First-principles data

wurtzite gallium monoarsenide (P63mc) was studied in DFT (LDA), where its calculated Eg equals 0.5 eV. Experiment gives GaAs (sphalerite, F-43m) a band gap of 1.43 eV (at Γ).

Ge2N2O (Cmc21) was studied in DFT (LDA), where its calculated smallest direct gap equals 3.068 eV.

CsKAgSb (Ama2) was studied in DFT-PBEsol (remark: doubtful), where its directionally averaged hole effective mass (harmonic mean) equals 2.731 m_0.

Within DFT (LDA), TiS2 (P63mc) (+2.4% biaxial strain in the (0001) plane) is found to have an atomic volume of 18 Å³ per atom. In the lab, unstrained TiS2 (C2/m) shows a volume of 39.12 Å³/atom (diffraction).

Within DFT (r2SCAN), Ba2MnZn2As2O2 (I4/mmm) is found to have an a-axis lattice constant of 4.222 Å, a lattice constant c of 19.49 Å, a theoretical density of 6.138 g/cc, a mean nearest-neighbour distance of 2.458 Å, a shortest bond length from Mn to its first coordination sphere of 2.111 Å and a longest Mn bond length in the first coordination shell of 2.111 Å. In experiments on it, a = 4.243, c = 19.509 Å (Sr2Mn2As2O2 type, neutron diffraction).

ordered GaP0.5As0.5 (P3m1) was studied in SevenNet-0 (machine-learned potential), where its atomic volume equals 22 Å³ per atom.

Ca2NiPtN (P4/mmm) was studied in hybrid DFT (HSE06), where its density of states within about 0.2 eV of the Fermi energy equals 0.323 states/eV per atom, its polycrystalline shear modulus in the Voigt-Reuss-Hill approximation equals 48.02 GPa, its Young's modulus E in the Hill approximation equals 122.4 GPa, its stiffness matrix element C11 equals 144.8 GPa, its stiffness matrix element C12 equals 40.07 GPa and its stiffness matrix element C13 equals 45.09 GPa.

Pd3PtPb4 (Pm) was studied in DFT (r2SCAN) (remark: without LO-TO splitting), where its highest phonon wavenumber at q = 0 (without LO–TO splitting) equals 140 cm⁻¹.

Within DFT (r2SCAN), MgTaPt6 (Cmmm) is found to have a theoretical density of 18.43 g/cc, a mean nearest-neighbour distance of 2.771 Å, an a-axis lattice constant of 5.577 Å, a unit-cell parameter b of 7.993 Å, a lattice constant c of 5.562 Å and a mean separation ⟨d⟩ between tantalum and its 12 closest neighbors of 2.795 Å.

Within DFT (LDA), TaNiCuZn (F-43m) is found to have an atomic volume of 13 Å³ per atom.

Sr2N2H (C2/c) was studied in BEEF-vdW, where its ΔEf equals -0.5 eV per atom.

Within DFT-PBEsol, Ag2ZnO4 (I41/a) is found to have an atomic volume of 11 Å³ per atom.

Within hybrid DFT (HSE06), L12-ordered Au3Cu (-4.5% uniaxial strain along [111]) (remark: without LO-TO splitting) is found to have a highest phonon wavenumber at q = 0 (without LO–TO splitting) of 168 cm⁻¹.

Within AK13, AgNaCdSiS4 (I-4) is found to have an average electron effective mass of 0.44 m_0.

Within PET-MAD-S 1.6 (machine-learned potential), Au2AgZn (P4/mmm) (at 6 GPa) (remark: without LO-TO splitting) is found to have a highest phonon wavenumber at q = 0 (without LO–TO splitting) of 188 cm⁻¹.

CuTlI4 (I-4) was studied in DFT-PBEsol, where its calculated Eg equals 0.4 eV.

YInS2 (R-3m) was studied in hybrid DFT (HSE06), where its calculated smallest direct gap equals 2.780 eV and its directionally averaged hole effective mass (harmonic mean) equals 0.299 m_0.

strontium hexafluorogermanate (R-3m) was studied in LDA+U, where its minimum optical phonon frequency ω_min at the Γ point (imaginary modes negative) equals -66.11 cm⁻¹.

L10 IrMn (P4/mmm) (+1.8% shear strain between [110] and [001]) was studied in DFT (LDA), where its net magnetic moment μ equals 0.0 μB per atom.

Within DFT (r2SCAN), arsenious oxide (P31c) (at 7.5 GPa) is found to have an a-axis lattice constant of 7.268 Å, a lattice constant c of 5.411 Å, a theoretical density of 5.308 g/cc, a mean nearest-neighbour distance of 1.800 Å, a shortest bond length from O to its first coordination sphere of 1.790 Å and a longest O bond length in the first coordination shell of 1.861 Å. In experiments on As2O3 (amorphous) at ambient pressure, the density is 3738 kg/m³ (298 K).

MnGa2S3O (P1) was studied in DFT-PBEsol, where its ΔEf equals -0.9 eV per atom.

KNaTl2I4 (P2/m) (-1.5% uniaxial strain along [100]) was studied in DFT (r2SCAN), where its atomic volume equals 42 Å³ per atom.

ordered GeS1.5Se0.5 (P1) was studied in r2SCAN+D3(BJ), where its a-axis lattice constant equals 5.878 Å, its unit-cell parameter b equals 5.930 Å, its lattice constant c equals 6.417 Å, its theoretical density equals 3.313 g/cc, its mean nearest-neighbour distance equals 2.252 Å and its mean separation ⟨d⟩ between germanium and its 4 closest neighbors equals 2.263 Å.

Within r2SCAN+rVV10, CoGa2 (P4/mmm) (-1% biaxial strain in the (110) plane) is found to have an atomic volume of 14 Å³ per atom.